With r²SCAN, we obtain for monoclinic Al2 Nb1 Ti2 (#11) a volume of 16.6 Å³/atom. Calculations on tetragonal In2 Sb4 Sn1 Zn1 (#113) with r2SCAN+rVV10 yield a volume of 32.8 Å³/atom. With r2SCAN+rVV10, we obtain for rhombohedral BiFeO3 (#161) a volume of 12.2 Å³/atom. In the lab, it shows a volume of 12.40 Å³/atom (10 K, diffraction). With r2SCAN+rVV10, we obtain for monoclinic Nb2 O7 Ru1 (#4) a volume of 11.8 Å³/atom.